Simulation summary

compound, symmetry, experiment, method, formation energy per atom [eV/atom]
Al3Na5F14, P4/mnc, "formation enthalpy = -7581.4 kJ/mol, or -3.5716 eV/atom (chiolite, single crystal, 298.15 K, solid-electrolyte emf)", r²SCAN, -3.5
ReCaB4, Cmmm, -, r²SCAN, -0.4
TlIn(BO3)2, R-3, -, r²SCAN, -2.0
RbAgTe, Pmma, -, HSE06+D3, -0.6
Al4CaSr, F-43m, -, r²SCAN, -0.3
lanthanum sesquicarbide, C2/m, -, r2SCAN+rVV10, -0.1
ScCaB4C2, Immm, -, r²SCAN, -0.4
Th3N4, R-3m, "formation enthalpy = -1315 kJ/mol (298.15 K, National Bureau of Standards evaluation of thermochemical measurements)", HSE06, -1.7
Li3LaSb2, P-3m1, -, r2SCAN+rVV10, -1.0
AlLaCa2O5, P4mm, -, r²SCAN, -3.4
Hg3TiMoO2F8, P-1, -, r²SCAN, -2.4
Chevrel-phase Mo6KS8, -, -, r²SCAN, -0.9
Mo2B2TeSe5, P3m1, -, r2SCAN+D4, -0.4
MgSc, Fd-3m, -, r²SCAN, 0.1
Ti2LaLiO6, C2/m, -, r²SCAN, -3.3
Mg2B2O, R-3m, -, r²SCAN, -1.2
TlSnTeCl, R3m, -, r²SCAN, -0.7
Ni12Li2P7, P-6, -, r²SCAN, -0.6
Al3ZrC3, P6_3/mmc, -, r2SCAN+rVV10, -0.5
PbNa2S2, P-3m1, -, r²SCAN, -1.0
ditellurium pentoxide, P2_1, -, r²SCAN, -1.0
PbAu2P2, Cmcm, -, r2SCAN+rVV10, -0.2
MnTc3Zr2, R-3m, -, r²SCAN, -0.4
PbPd4Te3, Imm2, -, r²SCAN, -0.4
AgLiO, I4/mmm, -, r2SCAN+rVV10, -1.1
AgTcSc2, Fm-3m, -, r²SCAN, -0.2
SnLaKSe3, Pnma, -, HSE06, -1.5
ZrNbB4, P6/mmm, -, r²SCAN, -0.9
MoAlO4, C2/m, -, LDA, -2.8
thorium diselenide, Amm2, -, rev-vdW-DF2, -1.8
RuTcHfSb, P4/nmm, -, r2SCAN+rVV10, -0.5
AlCr3N4, Pm-3m, -, r²SCAN, -1.0